AmCl3 (P63/m): calculated and measured properties

Volume. Calculations give 25.92 Å³/atom with MS-PBEl, 23.94 Å³/atom with PBEsol, 23.22 Å³/atom with LDA+U, 25.32 Å³/atom with r2SCAN, 25.13 Å³/atom with MS0 and 25.22 Å³/atom with HSE06. Experiment gives 24.86 Å³/atom (diffraction).

Lattice constant c. Calculations give 4.119 Å with PBEsol. Experiment gives 4.234 Å (powder, Debye-Scherrer X-ray diffraction), 4.214 Å (hexagonal) and 4.25 Å (hexagonal).